Simulation summary

## Ge2STe [Cm, monoclinic], uniaxial strain ε = -1.2% along [100]
GGA-PBEsol results
volume: 22 Å^3/atom

## Cr2OSe [R-3m]
GGA-PBEsol results
remark: not the ground state
volume: 13 Å^3/atom

## In3Se2S [Cm], +2% biaxial strain in the (100) plane
LDA results
volume: 28 Å^3/atom

## BaAl2ZrO6 [I-42m, tetragonal]
MACE-MPA-0+D3(BJ) (machine-learned potential) results
lowest zone-centre optic mode frequency (negative when imaginary): -240.4 1/cm

## SiIn [I-4m2, tetragonal]
GGA-PBE results
volume: 22 Å^3/atom

## c-ZrO2, under 12 GPa
rigid-ion Morse (force field) results
volume: 11 Å^3/atom
lab value: ZrO2 (Fm-3m) at ambient pressure: volume = 11.34 Å³/atom (diffraction)

## AgRu [P-6m2, hexagonal]
GGA-PBEsol results
D_calc: 11.62 g/cm3
average nearest-neighbor distance: 2.700 angstrom
cell parameter a: 2.700 angstrom
lattice parameter c: 4.727 angstrom
average distance from the Ru site to its 12 nearest neighbors: 2.766 angstrom

## Hf3N2 [R3m, rhombohedral], (0001) plane strained biaxially by +1.5%
GGA-PBE results
cell parameter a: 3.237 angstrom
lattice parameter c: 23.57 angstrom
D_calc: 13.13 g/cm3
average nearest-neighbor distance: 2.258 angstrom
minimum distance from Hf to its nearest neighbors: 2.238 angstrom
maximum first-shell Hf–neighbour separation r_max: 2.337 angstrom

## ZrSiO4 [Cmmm, orthorhombic]
GGA-PBEsol results
D_calc: 4.927 g/cm3
average nearest-neighbor distance: 1.853 angstrom
cell parameter a: 6.372 angstrom
b-axis lattice constant: 6.552 angstrom
lattice parameter c: 2.959 angstrom
average distance from the Si site to its 6 nearest neighbors: 1.844 angstrom
lab value: ZrSiO4 (zircon, I41/amd): density = 4.7 g/cm³ (mineral)

## K2AgAlCl6 [Fm-3m, cubic], (001) plane strained biaxially by +1.6%
GGA-PBE results
volume: 27 Å^3/atom

## WMoTe4, sheet
Stillinger-Weber (force field) results
lowest zone-centre optic mode frequency (negative when imaginary): 87.82 1/cm

## Co4GeSi [P-6m2]
GGA-PBEsol results
D_calc: 8.695 g/cm3
average nearest-neighbor distance: 2.300 angstrom
cell parameter a: 3.898 angstrom
lattice parameter c: 4.882 angstrom
average Co-site bond length (first coordination sphere): 2.504 angstrom

## Y3GeN3O2 [Fmm2, orthorhombic], (001) plane strained biaxially by +1.5%
HSE06@PBE results
calculated band-gap energy: 3.7 eV

## Na3YV2O8 [P-3m1, trigonal]
PBE+U results
net magnetic moment μ: 0.0 μB per atom

## MgCd4ZnS6 [P3m1, trigonal]
PET-MAD-S 1.6 (machine-learned potential) results
remark: without LO-TO splitting
maximum zone-center phonon frequency (no LO-TO splitting): 384 1/cm

## CsVBr3 [P6_3/mmc, hexagonal], (0001) plane strained biaxially by +1.5%
GGA-PBEsol results
volume: 32 Å^3/atom
lab value: unstrained CsVBr3 (P63/mmc): volume = 31.36 Å³/atom (diffraction)

## 2H-WSe2, (0001) plane strained biaxially by -1.2%
GFN1-xTB (tight binding) results
lowest zone-centre optic mode frequency (negative when imaginary): 24.17 1/cm

## RbClF2 [R-3m, rhombohedral]
GW (G0W0 from PBE) results
calculated band-gap energy: 7.3 eV

## KIn2CAs [P4mm]
PET-OMat-S (machine-learned potential) results
elastic constant C44: 4.40 GPa
νH: 0.373

## Mn6Pt5Cu [Pmmm, orthorhombic]
GGA-PBE results
volume: 15 Å^3/atom

## WP2 [Cmc2_1, orthorhombic]
GGA-PBEsol results
volume: 14 Å^3/atom
lab value: volume = 14.64 Å³/atom (diffraction)

## BSb, ultrathin sheet
r2SCAN+rVV10 results
ionisation energy: 4.7 eV

## AuSn8Sb [C222, orthorhombic]
LDA results
remark: doubtful: it includes the strain energy of another functional's geometry
E_form: 0.0 eV per atom

## ZrSSe, ultrathin sheet
optB88-vdW results
remark: doubtful
ionisation energy: 6.0 eV

## YAlN2 [P3m1, trigonal]
PW91 results
remark: doubtful: it includes the strain energy of another functional's geometry
E_form: -1.3 eV per atom

## ScVMo2 [P2/m], +3% biaxial strain in the (010) plane
GGA-PBEsol results
maximum first-shell V–neighbour separation r_max: 3.281 angstrom
lattice strain perpendicular to the (010) planes: -3.412 %

## SnCd2Se3 [I4/mmm, tetragonal], (100) plane strained biaxially by +1.2%
PW91 results
calculated band-gap energy: 0.0 eV

## Co3Pd [C2/m], spins ferromagnetic
GGA-PBE results
electronic density of states near the Fermi level (within about 0.2 eV): 0.954 states/eV per atom
mean magnitude of the group velocity on the Fermi surface: 3.163 10⁵ m/s
electron spin polarization in an energy window around EF: -71.88 %
largest single-site spin moment (m_max): 1.847 Bohr magnetons

## B1 CdTe
GGA-PBE results
electronic density of states near the Fermi level (within about 0.2 eV): 0.443 states/eV per atom
mean magnitude of the group velocity on the Fermi surface: 5.308 10⁵ m/s

## FeCo3S8 [R-3, rhombohedral], +2% biaxial strain parallel to (0001), zero out-of-plane strain
PET-OMat-S (machine-learned potential) results
E(ε) − E(0): 10.68 meV per atom
mean biaxial stress (tension positive): 5.952 GPa

## NaMgHBr2 [Pmmm, orthorhombic]
PBE+U results
me*: 0.37 m_e

## Mo3InTe3 [P6_3/m, hexagonal], (0001) plane strained biaxially by -1.5%
r²SCAN results
lattice strain perpendicular to the (0001) planes: 0.367 %